DFT results

AgIn3 (space group I4/mmm), -2% biaxial strain in the (001) plane by DFT-LDA => V/N 21.5 Å^3/atom
In4PAs2Sb (space group R3m), +2% biaxial strain in the (0001) plane by GGA-PBEsol => V/N 29.9 Å^3/atom
ordered Hf0.125Ti0.875Si (space group Pm) by GGA-PBEsol => V/N 14.8 Å^3/atom
WMoS3Se (space group P3m1), -1.6% biaxial strain in the (0001) plane by rev-vdW-DF2 => V/N 18.1 Å^3/atom
Na4MgTe2Cl2 (space group I4/mmm), -1.5% uniaxial strain along [110] by GGA-PBE => V/N 26.3 Å^3/atom
HfTa4C5 (space group C2/m) by LAK => V/N 11.6 Å^3/atom
AuAgZn6 (space group R-3m) by GGA-PBEsol => V/N 14.3 Å^3/atom
layered perovskite Sr2RuO4 (space group I4/mmm), -2% uniaxial strain along [100] by PET-OMat-S (machine-learned potential) => V/N 13.9 Å^3/atom [experimental value: unstrained Sr2RuO4 (I4/mmm): volume = 13.55 Å³/atom (100 K, diffraction)]
Cs3Rb5MnO6 (space group Cc) by PBE+U => V/N 27.1 Å^3/atom
ordered Sn1.5Ge1.5N4 (space group Imm2) by MACE-MPA-0 (machine-learned potential) => V/N 11.9 Å^3/atom
TiVO4 (space group Pmc21) by SevenNet-0 (machine-learned potential) => V/N 16.9 Å^3/atom
TiTaO4 (space group Cmmm), -0.5% biaxial strain in the (100) plane by SevenNet-0 (machine-learned potential) => V/N 11.4 Å^3/atom
GeSi2O6 (space group C222), +1% uniaxial strain along [010] by GGA-PBE => V/N 14.9 Å^3/atom
TiMoN2 (space group P-3m1), +1% biaxial strain in the (0001) plane by GGA-PBE => V/N 10.0 Å^3/atom
Li6Se2ClI (space group P4/mmm) by MACE-MPA-0 (machine-learned potential) => V/N 23.0 Å^3/atom
B2 LiMg (space group Pm-3m) by r²SCAN => V/N 20.3 Å^3/atom
TiMn2 (space group P63/mmc), +2% biaxial strain in the (0001) plane by GGA-PBEsol => V/N 12.4 Å^3/atom [experimental value: unstrained TiMn2 (P63/mmc): volume = 13.38 Å³/atom (diffraction)]
Nb2VN3 (space group Immm), at 4.5 GPa by r²SCAN (remark: doubtful) => V/N 10.1 Å^3/atom
delta-CsPbI3 (space group Pnma) by GGA-PBEsol => V/N 43.8 Å^3/atom [experimental value: volume = 44.39 Å³/atom (293 K, diffraction)]
Mg5LaY4 (space group P4/mmm), -1.5% uniaxial strain along [100] by PET-OMAD-S (machine-learned potential) => V/N 27.1 Å^3/atom
L12 Ag3In by PET-OMAD-S (machine-learned potential) => V/N 17.8 Å^3/atom [experimental value: volume = 17.79 Å³/atom (diffraction)]
TiO2 (space group P6222) by rigid-ion Morse (force field) => V/N 19.2 Å^3/atom [experimental value: TiO2 (P42/mnm): volume = 10.41 Å³/atom (diffraction)]
HfW (space group Pm-3m), +0.8% biaxial strain in the (110) plane by GGA-PBEsol => V/N 18.0 Å^3/atom
InB7N8 (space group Cm) by PBE+D3(BJ) => V/N 11.3 Å^3/atom